Sc4Ni2ZnGa (R-3m, rhombohedral), (10-10) surface, t_film = 5.3 Å by HSEsol (remark: doubtful: it includes the strain energy of another functional's geometry) => surface energy 1.60 J/m2
CaYAuAg (F-43m, cubic) by PET-OMat-S (machine-learned potential) => volume 23.8 Å³/atom
Ca6Cu2N4SO (I4/mmm, tetragonal) by DFT (PBEsol) => volume 15.9 Å³/atom
ordered Ga0.25Al0.75As (R3m, rhombohedral), neutral As vacancy (site 6 of 8), 48-atom host supercell by DFT (PBEsol) (remark: doubtful: the moment doesn't fit the electron count, so bands are partly filled on this k-mesh) => net spin moment of the cell 0.756 μB, largest spin moment on one atom 0.092 μB
YPd2Ga, slab cut parallel to the (100) plane, approximately 7 Å thick, with In on the outermost Ga sites by r2SCAN meta-GGA => density of states within about 0.2 eV of the Fermi level 0.577 states/eV per atom
MgVN2 (R-3m, rhombohedral) by HSE06 hybrid DFT (remark: doubtful) => theoretical band gap 0.65 eV
Co2ZrSi2 (I4/mmm, tetragonal), Pt incorporated on the Co sublattice, sublattice concentration 1/10 by r2SCAN meta-GGA => substitution energy -0.38 eV
Ir4As4Te3Se (R3, rhombohedral) by SCAN0 => onset of strong absorption (10 per μm) 3.300 eV, reflectance at 589 nm 34.31 %, refractive index at 589 nm 3.829, extinction coefficient at 589 nm 0.000, refractive index at 193 nm 2.682, extinction coefficient at 193 nm 3.170
CoPt (I41/amd, tetragonal), (101) surface, t_film = 10.0 Å by DFT (PBEsol) => magnetic moment 1.18 μB/atom
LaYAgCu (P4mm, tetragonal) by DFT (PBEsol) => elastic constant C33 94.37 GPa, elastic constant C44 26.44 GPa, Poisson's ratio (Hill average) 0.351, longitudinal speed of sound in a polycrystal 3.649 km/s, transverse speed of sound in a polycrystal 1.746 km/s, elastic Debye temperature 205.6 K
B1 zirconium nitride, Lu incorporated on the Zr sublattice, sublattice concentration 1/27 by rev-vdW-DF2 => density of states within about 0.4 eV of the Fermi level 0.309 states/eV per atom
ordered Si0.5Ge0.25Sn0.25 (I212121, orthorhombic), Pb incorporated on the Si sublattice (next to 2 Ge and 2 Si), sublattice concentration 1/16 by DFT-LDA (remark: doubtful: it includes the strain energy of another functional's geometry) => substitution energy 0.57 eV
Pd5Au2Cu (I4/mmm, tetragonal), neutral Cu vacancy, 32-atom host supercell by r2SCAN meta-GGA => mean outward shift of the defect site's first shell of neighbours -0.005 Å, largest shift of a host atom 0.020 Å
Ca2MgO3 (Immm), (001) surface, 9.8 Å film by DFT (PBEsol) => ionization potential 3.42 eV
RbInP (C2/m, monoclinic), (010) surface, t_film = 10.4 Å by DFT (PBEsol) => theoretical smallest direct gap 0.712 eV
Hf3ZrO (R-3m, rhombohedral), Sn incorporated on the Zr sublattice, sublattice concentration 1/7 by r2SCAN meta-GGA => substitution energy 0.04 eV
Co2Pd2Ni3 (Imm2, orthorhombic) by DFT-LDA => density of states within about 0.2 eV of the Fermi level 1.167 states/eV per atom, spin polarisation near the Fermi level -74.59 %, largest spin moment on one atom 1.790 μB
Ti5Ta (P-62m, hexagonal) by DFT (PBEsol) => formation energy 0.06 eV/atom
CsClF6 (R-3m) by HSE06 hybrid DFT => theoretical widest gap near the Fermi level 4.312 eV, theoretical gap between filled and empty levels 4.312 eV
Ba3CoTa2O9 (P-3m1), W substituting for Ta, 1 in 4 by PBEsol+DMFT => largest lasting moment of a d shell in the paramagnet 2.885 μB, largest instantaneous moment of a d shell 2.918 μB
Ti5Al2C2N (R-3m, rhombohedral), neutral N vacancy, 40-atom cell, chemical potentials of the pure elements by r2SCAN meta-GGA => formation energy 4.95 eV
VCo2Ga3 (P4/mmm, tetragonal), (110) surface, t_film = 7.9 Å by DFT-LDA => density of states within about 0.2 eV of the Fermi level 0.818 states/eV per atom
V3FeN (Cmcm, orthorhombic) by DFT (PBEsol) => formation energy -0.68 eV/atom
cadmium stannate (Cd2SnO4) (Pbam, orthorhombic), Co incorporated on the Cd sublattice, sublattice concentration 1/8 by DD-r2SCANH => theoretical gap between filled and empty levels 2.659 eV, net spin moment of the cell 3.001 μB, largest spin moment on one atom 2.774 μB
FeCoAl12 (Amm2, orthorhombic), neutral Al vacancy (next to 10 Al and 1 Co), 28-atom cell, chemical potentials of the pure elements by r2SCAN meta-GGA => formation energy 0.12 eV
VW5Mo6 (Immm) by HSE06 hybrid DFT => density of states within about 0.4 eV of the Fermi level 0.362 states/eV per atom
Y3Pd2Zn (P-3m1, trigonal), (10-10) surface, t_film = 4.3 Å by r2SCAN meta-GGA => surface energy 1.19 J/m2
HfNb2WN4 (P-6m2, hexagonal), (11-20) surface, t_film = 5.9 Å by r2SCAN meta-GGA => density of states within about 0.2 eV of the Fermi level 0.523 states/eV per atom
RbBS2, slab cut parallel to the (11-20) plane, approximately 8 Å thick, with K on the outermost Rb sites by sX-LDA => theoretical smallest direct gap 3.482 eV
LuScO2 (R-3m, rhombohedral) by MACE-MPA-0 (machine-learned potential) => shear modulus (Hill average) 53.55 GPa, Young's modulus (Hill average) 138.8 GPa, elastic constant C11 169.1 GPa, elastic constant C12 65.90 GPa, elastic constant C13 80.84 GPa, elastic constant C33 249.0 GPa
YSc2AlN4 (C2/m, monoclinic), neutral Sc vacancy, 32-atom cell, chemical potentials of the pure elements by rev-vdW-DF2 (remark: doubtful: it includes the strain energy of another functional's geometry) => formation energy 8.85 eV
MgV2O4 (I41/amd, tetragonal) by SCAN+rVV10 (remark: not the ground state) => density of states within about 0.4 eV of the Fermi level 0.509 states/eV per atom, spin polarisation near the Fermi level 99.82 %, largest spin moment on one atom 1.835 μB [measured: ordered moment = 0.7 μB (for V, neutron diffraction)]